Crystal & Space group & Theory & Result & expt. \\
\hline
CaScHf2N4(01-18) surface & R-3m, rhombohedral & r²SCAN & surface formation energy 1.35 J m-2 & - \\
Ba4W3TeO16 & P-4 & r²SCAN & V/N 16.9 Å³/atom & - \\
Sr2CoTaO6 & P-62c, hexagonal & r²SCAN & magnetic moment per atom 0.00 μB/atom & - \\
LuInZr2N2 & P63/mmc, hexagonal & r²SCAN & shear modulus 104 GPa; E 255 GPa & - \\
Tl2ZnO2(211) surface & Ibam, orthorhombic & r²SCAN & surface formation energy 0.07 J m-2 & - \\
ordered Sc0.2Al0.8N & R3m, rhombohedral & HSE06 & theoretical VBM–CBM gap 4.51 eV & Sc0.2Al0.8N (wurtzite, P63mc): band gap = 5.4 eV (film, optical absorption) \\
NaGd2O2 & I4/mmm, tetragonal & r2SCAN+rVV10 & shear modulus 20 GPa; E 49 GPa & - \\
FeNiPt & Pnma & r²SCAN & V/N 12.8 Å³/atom & - \\